Simulation summary

[r²SCAN] matlockite-type BaFI: formation energy per atom = -3.29 eV atom⁻¹
[HSE] Fr2PtH2 [I4/mmm, tetragonal]: calculated E_gap = 1.99 eV
[EV93] BeHgSiGeAs4 [I-4, tetragonal], 3/3 superlattice: hole eff. mass (directional harmonic avg.) = 0.159 mₑ
[GGA-PBEsol] K2Au4AsP [I-4, tetragonal], 1/1 superlattice: formation energy per atom = -0.27 eV atom⁻¹
[r²SCAN] NbAgIrCu [Pmmm, orthorhombic]: average volume per atom = 15.4 Å³/atom
[r²SCAN] Ir4In3Pb3 [P2/m], 1 + 1 superlattice: formation energy per atom = 0.04 eV atom⁻¹
[mTASK] CoRuCuAl2 [P4mm], 1 + 1 superlattice: average DOS within approximately ±0.4 eV of the Fermi level = 0.641 states/eV per atom
[vdW-DF-C09] Lu3AlO [Pm-3m, cubic]: average DOS within approximately ±0.4 eV of the Fermi level = 0.606 states/eV per atom
[PBEsol+DMFT] Pt2Pd2Fe3Co3 [Pmn21], 2 + 2 superlattice: maximum long-time d-shell magnetic moment in the paramagnetic phase = 2.515 μ_B, instantaneous d-shell moment (maximum over sites) = 2.765 μ_B
[WC] cubic perovskite LaAlO3: onset of the high-absorption region (α ≥ 10/μm) = 4.554 eV, R(589 nm) = 15.28 %, RI at 589 nm = 2.284, imaginary part of the refractive index at 589 nm = 0.000, RI at 193 nm = 2.576, imaginary part of the refractive index at 193 nm = 0.575; vs experiment: LaAlO3 (R-3c): refractive index = 2 (at 1240 nm, spectroscopic ellipsometry)
[PET-OMat-S (machine-learned potential)] zeta-Nb4C3: formation energy per atom = -0.55 eV atom⁻¹
[HSE] BaSb2 [P21/m]: average DOS within approximately ±0.4 eV of the Fermi level = 0.110 states/eV per atom
[r²SCAN] HfNbMn2 [P4/mmm, tetragonal]: average DOS within approximately ±0.4 eV of the Fermi level = 0.704 states/eV per atom, spin polarization P close to the Fermi level = -50.77 %, highest spin moment of any atom = 0.569 μ_B
[TASK] CaBiSbO4 [Cm, monoclinic], 1/1 superlattice: onset of the high-absorption region (α ≥ 10/μm) = 4.579 eV, R(589 nm) = 12.49 %, RI at 589 nm = 2.093, imaginary part of the refractive index at 589 nm = 0.000, RI at 193 nm = 2.306, imaginary part of the refractive index at 193 nm = 1.025
[rVV10] SiP, sheet, two layers, parallel, P over Si: E_vac − E_CBM = 4.61 eV
[HSE03] TaMoRhCu5 [Cm], 2 + 2 superlattice: calculated E_gap = 0.00 eV
[GGA-PBEsol] Be8CoIrAl2 [P-4m2, tetragonal], 2/2 superlattice: formation energy per atom = -0.47 eV atom⁻¹
[r²SCAN] Sr4CuAuBi2 [P4/mmm, tetragonal], 1/1 superlattice (remark: doubtful: the gap is so narrow that the bands may be inverted): CBM effective mass = 0.15 mₑ
[PET-OMat-S (machine-learned potential)] Fe2RbSe2 [I4/mmm, tetragonal]: formation energy per atom = -0.46 eV atom⁻¹
[SCAN] RuO2 [P42/mnm, tetragonal]: average DOS within approximately ±0.4 eV of the Fermi level = 0.584 states/eV per atom
[PBEsol+DMFT] Ti3Sn [Pm-3n, cubic]: maximum long-time d-shell magnetic moment in the paramagnetic phase = 0.335 μ_B, instantaneous d-shell moment (maximum over sites) = 1.698 μ_B, quasiparticle mass renormalisation = 1.348
[rVV10] InSb2Se, sheet, two layers, parallel, Sb over Sb (remark: doubtful): E_vac − E_F = 5.36 eV
[LDA] FeCo4ZnGa2 [P4/mmm, tetragonal]: magnetic moment = 0.58 μB/atom
[EAM (force field)] MoWPt4 [Pmmn, orthorhombic], 2/2 superlattice: average volume per atom = 15.7 Å³/atom